DFT results

[r2SCAN] ReSSe (I-4m2), Br substituting for S, 1 in 8: calculated largest spacing between adjacent energy levels near the Fermi level = 0.344 eV, calculated ε(lowest unoccupied) − ε(highest occupied) = 0.000 eV [measured: undoped ReSSe (alloy, P-1): optical gap 1.39 eV (exciton peak in optical absorption)]
[HSE06] FrMnO6At (P312), neutral Fr interstitial, 27-atom cell (remark: not the ground state): calculated ε(lowest unoccupied) − ε(highest occupied) = 0.000 eV, net spin magnetisation per cell = 8 μB, maximum site-projected spin moment = 2.853 μB
[PBEsol] γ-CuMoO4, In-for-Cu substitution (site 2 of 3), 1 in 6 (remark: doubtful: two programs disagree under PBEsol): net spin magnetisation per cell = 2 μB
[EAM (force field)] Co2NiPt7Cu6 (P1, triclinic): isotropic shear modulus μ (Hill approximation) = 54.14 GPa, E_VRH = 147.5 GPa, maximum phonon frequency at Γ (simulation cell) = 258.6 1/cm, excess enthalpy over a mechanical mixture of Cm CoNi4Cu3 and Cm CoPt4Cu3 = -30.38 meV per atom, Poisson's ratio (Hill) = 0.362, aggregate compressional wave velocity V_P = 4.008 km/s
[HSE06] (010)-oriented MgTi4N5 surface (Immm, orthorhombic), 6.3 Å film: density of states within about 0.2 eV of the Fermi energy = 0.190 states/eV per atom
[rMS-RPBEl] HfTiNbSn, film with its surfaces parallel to the (110) planes, about 12 Å thick: density of states within about 0.2 eV of the Fermi energy = 0.962 states/eV per atom
[optPBE-vdW] (110)-oriented Pt2NiAg surface (P4/mmm, tetragonal), 3.9 Å film: density of states within about 0.2 eV of the Fermi energy = 1.534 states/eV per atom, spin polarization near the Fermi level = -43.36 %, maximum site-projected spin moment = 0.769 μB
[AM05] YHfGe (P4/nmm, tetragonal), Zr-for-Hf substitution, 1 in 8 (remark: doubtful: it includes the strain energy of another functional's geometry): substitution energy E_sub = -0.15 eV
[PBEsol+DMFT] K2RuF2Cl4 (C2/m, monoclinic): maximum long-time d-shell magnetic moment in the paramagnetic phase = 1.784 μB, highest instantaneous on-site magnetic moment of the d electrons = 2.117 μB
[r2SCAN] AlB2 (P6/mmm, hexagonal), Au-for-Al substitution, 12.5% Au: unit-cell edge length a = 3.021 Å, lattice parameter c = 3.341 Å, average nearest-neighbor distance at the 12-coordinate dopant site = 2.489 Å, change in cell volume per atom = 4.140 %
[HSE06] MgSc3Ir2, film with its surfaces parallel to the (110) planes, about 9 Å thick (on the ordered crystal's own axes), with Rh for the outermost Ir: calculated band gap E_g = 0.00 eV
[SOGGA] Co8NiB2Si4 (I-42m, tetragonal), neutral antisite Ni on the Co sublattice, 30-atom cell: density of states within about 0.4 eV of the Fermi energy = 0.812 states/eV per atom
[HSE06] MgSc2Ni (P4/mmm), neutral Sc vacancy, 32-atom cell: density of states within about 0.4 eV of the Fermi energy = 0.523 states/eV per atom
[PBEsol] MgTiCuIn, film with its surfaces parallel to the (110) planes, about 11 Å thick, with Sn for the outermost In: average nearest-neighbour interatomic distance = 2.668 Å, out-of-plane distance between the outermost atoms = 8.996 Å, nearest-neighbour distance from a substitution site to the rest of the slab = 2.924 Å
[r2SCAN] Mg9LaY2 (C2/m, monoclinic), neutral vacant Mg site (site 1 of 3), 36-atom cell, from the pure elements: formation enthalpy = 1.62 eV
[MS1] (110)-oriented CrPt5 surface (P4/mmm, tetragonal), 3.8 Å film (remark: doubtful: the cells may differ in a second way, such as a distortion that only some of them made, so their differences needn't come from the stated change): magnetization M = 0.30 Bohr magnetons per atom
[r2SCAN+SOC] (10-10)-oriented Pd2Bi surface (P-62m, hexagonal), 6.7 Å film (remark: doubtful: it includes the strain energy of another functional's geometry): E_surf = 0.85 J/m^2
[HISS+SOC] (110)-oriented Fr2NiCl6 surface (Fm-3m, cubic), 14.5 Å film: EA = 5.60 eV
[r2SCAN] Ag2HgGeS3Te (Cm), (010) surface, 8.0 Å film: valence band maximum below the vacuum level = 6.07 eV
[SOGGA] Ba2SiGe3 (Imm2, orthorhombic): formation enthalpy = -0.51 eV per atom
[HSE06] B2S2O9, neutral vacant O site (site 5 of 5) in a sheet, 52-atom cell (remark: doubtful): EA = 2.12 eV
[PET-OMat-S (machine-learned potential)] CoPd2Sb8 (P-1): volume = 24.1 Å3/atom
[PET-OMat-S (machine-learned potential)] Nb8Mn (I4/mmm) (remark: without LO-TO splitting): highest-frequency Γ mode without LO–TO splitting = 213 1/cm
[N12] NbRh (P4/mmm, tetragonal), Mn-for-Nb substitution, 1 in 16: density of states within about 0.4 eV of the Fermi energy = 0.823 states/eV per atom